DFT results

DFT (r2SCAN) run on monoclinic Th2SnPbS6 (space group #6), (1+1) SL finished: harmonic average of the effective mass of holes over crystal directions = 0.640 m0
DFT (LDA) run on L12 Ni3Mn (space group Pm-3m) finished: volume per atom = 10.3 Å³/atom [observed: volume 11.60 Å³/atom (diffraction)]
PBEsol+D3(BJ) run on orthorhombic Al2SbAs (space group #65), (1+1) SL finished: CBM effective mass = 0.19 m0
hybrid DFT (HSE06) run on trigonal Ag2AlGaO4 (space group #164), (3+3) SL finished: crystal density = 6.776 g cm⁻³, mean nearest-neighbour distance = 1.995 angstrom, lattice parameter along the a axis = 2.942 angstrom, length of lattice vector c = 36.92 angstrom, Ga–neighbour distance averaged over the 6 closest atoms = 1.980 angstrom, Al–neighbour distance averaged over the 6 closest atoms = 1.941 angstrom
hybrid DFT (HSE06) run on orthorhombic SrIrO3 (space group #63) finished: magnetization M = 0.20 μB per atom
DFT (r2SCAN) run on Ta3Te (space group Pm-3n) finished: average DOS within approximately ±0.4 eV of the Fermi level = 0.469 states/eV per atom
HSE06+D3(BJ) run on trigonal Sn4S5Se2Te (space group #156) finished: average DOS within approximately ±0.4 eV of the Fermi level = 0.093 states/eV per atom
hybrid DFT (HSE06) run on monoclinic Zr8TeSe2S (space group #10), (2+2) SL finished: ΔH_f = -0.99 eV atom⁻¹
r2SCAN+rVV10 run on In2SeS, 2D sheet, bilayer, 0° twist, S at the hollow site (remark: doubtful) finished: ionization potential (IP) = 6.00 eV
hybrid DFT (HSE06) run on In2Au4BiSb (space group Amm2), 1 + 1 superlattice finished: average DOS within approximately ±0.4 eV of the Fermi level = 0.326 states/eV per atom
DFT (r2SCAN) run on A15 Mo3Ga (space group #223) finished: volume per atom = 15.1 Å³/atom [observed: volume 15.05 Å³/atom (45 K, diffraction)]
LDA (VWN) run on cubic K2FeRuO6 (space group #225), (1+1) SL finished: magnetization M = 0.33 μB per atom
hybrid DFT (HSE06) run on trigonal SrInSnH (space group #156) finished: lattice parameter along the a axis = 4.669 angstrom, length of lattice vector c = 5.244 angstrom, crystal density = 5.403 g cm⁻³, mean nearest-neighbour distance = 2.341 angstrom, Sr–neighbour distance averaged over the 3 closest atoms = 2.715 angstrom
HSE06+D3(BJ) run on trigonal PdTeSe (space group #156), (1+1) SL finished: average DOS within approximately ±0.4 eV of the Fermi level = 0.345 states/eV per atom, Hill shear modulus = 30.51 GPa, VRH Young's modulus = 82.14 GPa, ν_VRH = 0.346, longitudinal wave velocity of the polycrystalline aggregate = 3.926 km/s, polycrystalline transverse sound velocity = 1.904 km/s
HISS run on Mg2Ga2S5, sheet, two layers, parallel, S over Ga finished: CBM depth below vacuum = 3.47 eV
SCAN run on orthorhombic RuWO4 (space group #65), (1+1) SL finished: average DOS within approximately ±0.4 eV of the Fermi level = 0.412 states/eV per atom
PBEsol+DMFT run on tetragonal TiRh2Si (space group #139) finished: largest lasting magnetic moment of any d shell in the paramagnetic regime = 0.081 Bohr magnetons, largest instantaneous d-shell magnetic moment = 1.532 Bohr magnetons, quasiparticle mass renormalization = 1.115
DFT (r2SCAN) run on trigonal YLuTa2N4 (space group #164), (3+3) SL finished: crystal density = 11.94 g cm⁻³, mean nearest-neighbour distance = 2.261 angstrom, lattice parameter along the a axis = 3.156 angstrom, length of lattice vector c = 32.98 angstrom, Lu–neighbour distance averaged over the 6 closest atoms = 2.300 angstrom, Y–neighbour distance averaged over the 6 closest atoms = 2.347 angstrom
hybrid DFT (HSE06) run on monoclinic Ag2Cd2InGa (space group #6) (remark: doubtful: it relaxed to a cell whose proportions differ from the given one's by over 8%) finished: ΔH_f = 0.00 eV atom⁻¹
WC run on Li2MnBr2Cl2 (space group Cmmm), 1 + 1 superlattice finished: ΔH_f = -1.40 eV atom⁻¹
PET-OMat-S (machine-learned potential) run on SmInSe2 (space group R-3m) finished: stiffness matrix element C44 = 22.46 GPa, maximum zone-centre vibrational frequency of the computational cell = 156.2 cm-1, ν_VRH = 0.249, longitudinal wave velocity of the polycrystalline aggregate = 3.313 km/s, polycrystalline transverse sound velocity = 1.917 km/s, Debye characteristic temperature from elastic data = 203.6 K
DFT (r2SCAN) run on tetragonal Y4CdPdAg2 (space group #129), (2+2) SL finished: ΔH_f = -0.50 eV atom⁻¹
TM run on rhombohedral NbVRu3Ge2 (space group #160), (1+1) SL finished: calculated E_gap = 0.00 eV
DFT (r2SCAN) run on monoclinic WBC (space group #13), (2+2) SL finished: volume per atom = 9.0 Å³/atom